Calculated properties

| Formula | Symmetry | System | Method | Remark | Result | experimental value |
|---|---|---|---|---|---|---|
| CdAl2SnO6 | P-3m1 | - | MACE-MPA-0+D3(BJ) (machine-learned potential) | without LO-TO splitting | highest zone-center phonon 803 cm⁻¹ | - |
| trigonal ordered Ga0.625Al0.375Te0.125Se0.875 | P3m1 | (0001) biaxial strain, ε = -2.25% | r2SCAN+D3(BJ) | - | calculated smallest direct gap 1.029 eV | - |
| WTa2VC3 | R3m | - | PET-OMat-S (machine-learned potential) | - | elastic constant C44 15.18 GPa; Poisson's ratio (Hill average) 0.392 | - |
| tetragonal Fe3Co3Ni | I4mm | - | SevenNet-l3i5 (machine-learned potential) | doubtful: it relaxed to a cell whose proportions differ from the given one's by over 8% | shear modulus (Hill average) 114.6 GPa; Young's modulus (Hill average) 307.2 GPa; elastic constant C11 490.8 GPa; elastic constant C12 156.1 GPa; elastic constant C13 301.1 GPa; elastic constant C33 400.5 GPa | - |
| hexagonal Mg7Sn | P-6m2 | - | vdW-DF2 | - | formation energy -0.01 eV per atom | - |
| Ge3Si4C3 | R3m | - | DFT-PBEsol | - | volume 14.7 Å³ per atom | - |
| monoclinic ScBr2I | C2/m | (001) biaxial strain, ε = -2.4% | PET-MAD-S 1.6+D3(BJ) (machine-learned potential) | - | volume 31.9 Å³ per atom | - |
| orthorhombic Ta2O5 | Pmmn | -0.5% uniaxial strain parallel to [100] | DFT-PBEsol | - | longest distance from Ta to its first shell of neighbours 2.200 Å; mean transverse strain 0.149 % | - |
| trigonal BiS | P-3m1 | - | optB88-vdW | doubtful: it includes the strain energy of another functional's geometry | formation energy -0.41 eV per atom | - |
| tetragonal Ti3Ru2Pt | P4/mmm | - | OFR2 | doubtful: it includes the strain energy of another functional's geometry | formation energy -0.77 eV per atom | - |
| B19 TiAu martensite | - | uniaxial ε_[010] = +1.5%, ε⊥ = 0 | DFT-PBEsol | - | density of states within about 0.2 eV of the Fermi level 0.986 states/eV per atom; mean Fermi velocity 3.024 10⁵ m/s; spin polarisation near the Fermi level 10.21 %; largest spin moment on one atom 0.461 μB; energy relative to the unstrained cell 1.843 meV/atom; uniaxial stress, positive in tension 2.443 GPa | unstrained TiAu (orthorhombic Pmma): ordered moment = 0.15 μB (for Ti, neutron diffraction) |
| Cu8Ge | I4/mmm | -0.5% biaxial strain in the (001) plane | DFT-r2SCAN | - | density of states within about 0.2 eV of the Fermi level 0.267 states/eV per atom; energy relative to the unstrained cell 0.344 meV/atom; mean in-plane stress, positive in tension -0.791 GPa | - |